DFT results

crystal  symmetry  system  functional  result  expt.
Rb6Si10O23  Amm2  -  r²SCANh  volume 15.7 Å3/atom  volume 15.73 Å³/atom (diffraction)
beta-Ga2Se3  Cc  -  DD-RSH-CAM with spin-orbit coupling  calculated bandgap difference (lowest direct − fundamental, DD-RSH-CAM) 0.00 eV  -
CdAs2  I4122  -  r2SCAN  density 5.71 g/cc; E_compound − E_competing phases -31 meV per atom; cohesion energy 2.42 eV/atom  density 5.8 g/cm³ (directly measured)
Hf6ON  R-3  -  optB86b-vdW  volume 17.1 Å3/atom  -
Rb3AlO3  C2/m  -  r2SCAN  density 4.04 g/cc; E_compound − E_competing phases -62 meV per atom; cohesion energy 4.16 eV/atom  -
RbSn2Sb2  C2/m  -  r²SCAN+rVV10  volume 34.5 Å3/atom  -
Cu2SiS3  Cmc21  -  r2SCAN  κ_lat along the a axis at 300 K from the phonon Boltzmann equation in r2SCAN 5.67 W/mK; b-axis lattice thermal conductivity at 300 K from the Boltzmann transport equation with r2SCAN 5.39 W/mK; κ_L along c at 300 K (r2SCAN-BTE) 5.88 W/mK; phonon mean-free-path at a normalised accumulated thermal conductivity of 0.5 at 300 K (Peierls–Boltzmann equation, r²SCAN) 185.4 nm; directionally averaged lattice thermal conductivity κ_l at 300 K for a monoisotopic composition (Peierls–Boltzmann equation, r2SCAN) 5.67 W/mK; fractional four-phonon contribution to the inverse lifetime of heat-carrying phonons at 300 K from Boltzmann transport theory at the r2SCAN level 13.8 %  thermal conductivity 2.3 W/(m K) (high-temperature form, 300 K)
Zn2VN3  Cmc21  -  r2SCAN  lattice thermal conductivity along the most conductive direction at 300 K (BTE, r2SCAN) 28.62 W/mK; directionally averaged lattice thermal conductivity κ_l at 300 K for a monoisotopic composition (Peierls–Boltzmann equation, r2SCAN) 28.55 W/mK; fractional four-phonon contribution to the inverse lifetime of heat-carrying phonons at 300 K from Boltzmann transport theory at the r2SCAN level 6.3 %; phonon mean-free-path at a normalised accumulated thermal conductivity of 0.5 at 300 K (Peierls–Boltzmann equation, r²SCAN) 287.0 nm; κ_lat along the a axis at 300 K from the phonon Boltzmann equation in r2SCAN 27.15 W/mK; b-axis lattice thermal conductivity at 300 K from the Boltzmann transport equation with r2SCAN 26.92 W/mK  -
HoMn6Sn6  P6/mmm  -  r2SCAN  heat of formation -0.19 eV/atom  -
SrIn3Ga  I4mm  -  r2SCAN  calculated energy band gap 0.00 eV  -
In2Ge2O7  P21/c  -  r2SCAN  magnetic moment 0.00 μ_B/atom  -
Fe2Al3  I4/mmm  -  r2SCAN  largest local moment 1.23 Bohr magnetons; μ_0M_s 0.00 T; magnitude of the spin polarization at the Fermi level 0.00 %; ferromagnetic stabilization energy relative to the lowest competing magnetic order -38 meV per magnetic atom  -
Be2SnSiP4  I-4  (100) surface  r2SCAN  surface formation energy 1.13 J/m^2  -
In3AlO6  R3  -  r2SCAN  density 6.73 g/cc; E_compound − E_competing phases 61 meV per atom; cohesion energy 4.94 eV/atom  -
Ag2CdZn3Ga2Se8  P1  -  r2SCAN  compression modulus 59 GPa  -
LaCu2In2  C2/m  -  r²SCAN+rVV10, with independent particles  thin-film extinction coefficient (k) at λ = 193 nm 1.97; n_film(193 nm) 0.99  -